Simulation summary

compound & space group & system & theory & remark & result & measured \\
\hline
YBiSe₂ & P4/mmm & - & DFT (PBEsol) & - & density of states N(E) averaged over approximately E_F ± 0.4 eV 0.578 states/eV per atom; formation energy referenced to the Fm3̄m phases of BiSe and YSe 108.1 meV per atom & - \\
TaSiC₂ & R3m & - & DFT (PBE) & - & density of states N(E) averaged over approximately E_F ± 0.4 eV 0.346 states/eV per atom & - \\
(001) LuNi₄P₂ surface & P4₂/mnm & 3.5 Å thick film & DFT (PBEsol) & - & WF 4.41 eV & - \\
In₃PAsSb & Imm2 & - & DFT (PBEsol) & - & atomic volume 29.3 Å³/atom & - \\
Cd₅HgS₂Se₄ & P3m1 & - & DFT (PBE) & - & elastic stiffness coefficient c13 32.44 GPa; elastic stiffness coefficient c33 77.66 GPa; elastic stiffness coefficient c44 12.79 GPa & - \\
SnPN₃ & Amm2 & neutral V_P, supercell of 30 atoms & r²SCAN0 & - & calculated HOMO-LUMO energy gap ΔE_HL 2.379 eV; total magnetic moment per cell 5 Bohr magnetons; maximum site-projected spin moment 1.123 Bohr magnetons & - \\
(100) WMoSi₄ surface & C2/m & 3.9 Å thick film & WC & - & density of states N(E) averaged over approximately E_F ± 0.2 eV 1.130 states/eV per atom & - \\
(101) L10 PdPt surface & - & 13.5 Å thick film & DFT-LDA & - & WF 5.81 eV & - \\
(112̄0) VWCN surface & R3m & 7.5 Å thick film & DFT (PBEsol) & - & mean nearest-neighbor separation 1.947 angstrom; vertical distance between the film's topmost and bottommost nuclei 6.276 angstrom; closest atom–atom distance 1.863 angstrom & - \\
(100) W₂FeB₂ surface & Immm & 11.1 Å thick film & WC & doubtful & density of states N(E) averaged over approximately E_F ± 0.2 eV 0.739 states/eV per atom & - \\
(100) BiYO₂Te surface & I4mm & 5.8 Å thick film & DFT (PBEsol) & doubtful: it includes the strain energy of another functional's geometry & specific surface energy 1.17 J m⁻² & - \\
Cs₃Bi₂AsF₁₈ & P3̄ & - & PBEsol+D3(BJ) & doubtful: it includes the strain energy of another functional's geometry & E_f -2.40 eV/atom & - \\
(112̄0) Al₂AsSb surface & P3m1 & 10.4 Å thick film & DFT (PBEsol) & - & electron affinity χ 4.03 eV & - \\
InBi & - & (100) slab, ~10 Å thick, outermost Bi replaced by As & DFT (PBE) & - & density of states N(E) averaged over approximately E_F ± 0.2 eV 0.289 states/eV per atom & - \\
Ta₄GeC₃ & P4̄3m & - & DFT-LDA & - & density of states N(E) averaged over approximately E_F ± 0.4 eV 0.418 states/eV per atom & - \\
LiC & Immm & Al substituting for C, 1 in 16 & DFT (PBE) & doubtful & calculated largest energy gap near the Fermi level 0.815 eV & - \\
ZrSnTe4 & P2/m & sheet, 2 layers & rev-vdW-DF2 & - & WF 5.44 eV & - \\
Mg₂SnGeN₄ & Pc & - & DFT (r2SCAN) & - & atomic volume 12.8 Å³/atom & - \\
galena (PbS) & Fm3̄m & (001) face, 14.7 Å thick film & PW91 & doubtful: it includes the strain energy of another functional's geometry & specific surface energy 0.19 J m⁻² & - \\
(111) fluorite CdF₂ surface & Fm3̄m & 6.2 Å thick film & DFT (r2SCAN) & - & specific surface energy 0.48 J m⁻² & - \\
Ti₄SnGeO₁₂ & C222 & - & DFT (PBEsol) & - & atomic volume 19.8 Å³/atom & - \\
KLuS2 & C2/m & P substituting for S, under -1.5% of biaxial strain in the (10-10) plane, 1 in 18 & r²SCAN0 & - & calculated HOMO-LUMO energy gap ΔE_HL 1.740 eV; total magnetic moment per cell 1 Bohr magnetons; maximum site-projected spin moment 0.468 Bohr magnetons & - \\
KO4Br & I41/a & Na substituting for K, 1 in 4 & DFT (PBEsol) & - & calculated largest energy gap near the Fermi level 3.012 eV; calculated HOMO-LUMO energy gap ΔE_HL 3.012 eV & - \\
(010) AlBN₂ surface & Cm & 4.1 Å thick film & DFT-LDA & - & ionisation energy 5.12 eV & - \\
NaCl-type HfC & - & - & PET-MAD-S 1.6 (machine-learned potential) & - & Voigt–Reuss–Hill shear modulus 176.5 GPa; E_VRH 417.7 GPa; elastic stiffness coefficient c11 494.1 GPa; elastic stiffness coefficient c12 82.85 GPa; elastic stiffness coefficient c44 159.3 GPa; Poisson's ratio (Hill) 0.183 & shear modulus 186 GPa (average shear modulus), Young's modulus 424.4 GPa (NaCl type, 298 K, sample density 11.94 g/cm3, not fully dense), C11 500 GPa (B1 NaCl, 298 K), C12 114 GPa (B1 NaCl, 298 K), C44 180 GPa, Poisson's ratio 0.18 (cubic) \\
Ti₂SiGe & Pmmm & - & DFT-LDA & doubtful: it includes the strain energy of another functional's geometry & E_f -0.57 eV/atom & - \\
W₂MoCrN₄ & P3̄m1 & - & DFT (PBEsol) & doubtful & E_f -0.58 eV/atom & - \\
ZnCd3Te2Se2 & Cmm2 & - & DFT-LDA & - & bulk modulus K 54 GPa & - \\
Co₂PtPdSi₂ & P4̄m2 & Cu_Co (site 2 of 2), dopant: Cu, 12.5% & WC & - & density of states N(E) averaged over approximately E_F ± 0.4 eV 0.424 states/eV per atom & - \\
(111) YSn₃ surface & Pm3̄m & 10.6 Å thick film & r²SCAN+rVV10 & doubtful: it includes the strain energy of another functional's geometry & specific surface energy 0.57 J m⁻² & - \\
MgPb₃I₈ & P2/m & - & PET-OMat-S+D3(BJ) (machine-learned potential) & without LO-TO splitting & top zone-centre optical mode 216 cm⁻¹ & - \\
vacancy-ordered double perovskite K₂PtBr₆ & - & Se_Br, 1 of 24 replaced & DFT-LDA & - & mean distance between the dopant and the closest atom 2.433 angstrom; ΔV_atom/V_atom -0.553 % & - \\